crystal  symmetry  case  functional  remark  VBM depth below vacuum [eV]  experimental value
Cs4CdAsP  R3m  (11-20) surface, 9.3 Å film  GGA-PBEsol  -  2.5  -
tetragonal ordered Sc0.8In0.2N(110) slab  I4/mmm, #139  4.5 Å slab  GGA-PBE  -  3.7  -
zinc-blende AlAs(110) slab  F-43m, #216  16.1 Å slab  PBE+D3  -  5.3  AlAs (F-43m): ionisation energy = 6 eV
rhombohedral ordered PbS0.5Se0.5(11-20) slab  R-3m, #166  10.6 Å slab  revPBE  -  4.2  -
trigonal Te(10-11) slab  P3_121, #152  9.5 Å slab  GGA-PBE  -  4.5  Te (P3121): ionisation energy = 4.9 eV (photoemission threshold)
tetragonal Na4SnS4(001) slab  P-42_1c, #114  6.9 Å slab  GGA-PBEsol  -  5.9  -
w-InN(11-20) slab  -  7.1 Å slab  PW91  -  5.4  -
orthorhombic ordered Ga0.5Al0.5N(010) slab  Pmc2_1, #26  16.3 Å slab  GGA-PBE  -  5.8  -
monoclinic ordered MgI1.25Br0.75  Cm, #8  atomically thin sheet, 2-layer-thick film  r2SCAN+D3(BJ)  -  6.8  -
matlockite PbFCl(100) slab  -  10.2 Å slab  HSE  -  7.0  -
monoclinic HfO2  P21/c  (010) surface, 5.2 Å film  HSE06@PBE  -  5.1  -
tetragonal In2Te5(100) slab  I4/m, #87  12.0 Å slab  GGA-PBEsol  -  5.4  -
2H-MoTe2  P63/mmc  sheet, 4 layers  rev-vdW-DF2  -  5.0  MoTe2 (P63/mmc): ionisation energy = 4.9 eV ((0001) face, photoemission)
monoclinic HfSnS4  C2/m, #12  atomically thin sheet, 2-layer-thick film  PBE+D3(BJ)  -  6.5  -
trigonal ScGe2SbSe5  P3m1, #156  atomically thin sheet, layer count 1  DFT-LDA  doubtful  5.2  -
wurtzite ZnO(10-10) slab  -  5.6 Å slab  GGA-PBEsol  -  5.9  ionisation energy = 7.82 eV ((10-10) face)
GeSSe  P2/m  sheet, 1 layer  r²SCAN  -  6.0  -
trigonal In3NP2(11-20) slab  P3m1, #156  5.9 Å slab  r2SCAN+D4  -  5.2  -
rhombohedral ordered AlP0.4As0.6(11-20) slab  R3m, #160  8.0 Å slab  r²SCAN  -  5.8  -
trigonal TaSi3C4(11-20) slab  P3m1, #156  6.3 Å slab  GGA-PBEsol  -  4.6  -
rhombohedral CrBr3  -  atomically thin sheet, 3-layer-thick film  GGA-PBE  -  6.2  -
antifluorite Li2O(111) slab  -  21.4 Å slab  GGA-PBEsol  -  4.0  -
MgZn2Te3  -  (100) film, about 11 Å thick ({110} on the underlying cubic axes)  r2SCAN+D3(BJ)  -  5.6  -
rhombohedral ordered Cd0.5Zn0.5Te(11-20) slab  R3m, #160  6.6 Å slab  RPBE  -  5.1  -
trigonal MoSSe  P-3m1, #164  atomically thin sheet, 5-layer-thick film  MS2  doubtful  5.5  -
monoclinic HfSSe  C2/m, #12  atomically thin sheet, layer count 1  r2SCAN+rVV10  -  6.1  -
rhombohedral KBiS2(11-20) slab  R-3m, #166  6.1 Å slab  LAK  -  4.4  -
α-CdSO4(100) slab  -  6.5 Å slab  GGA-PBE  -  7.5  -
monoclinic SnPtSe4  C2/m, #12  atomically thin sheet, layer count 1  r2SCAN+D3(BJ)-ATM  -  5.8  -
hexagonal SiC  P-6m2, #187  atomically thin sheet, 2-layer-thick film  PBE0@PBE  doubtful  6.0  SiC (cubic, F-43m): ionisation energy = 7 eV (photoemission threshold)
Al2SbP  R3m  (11-20) surface, 4.1 Å film  GGA-PBE  -  5.4  -
hexagonal LaCl3(0001) slab  P6_3/m, #176  8.7 Å slab  GGA-PBE  -  7.2  -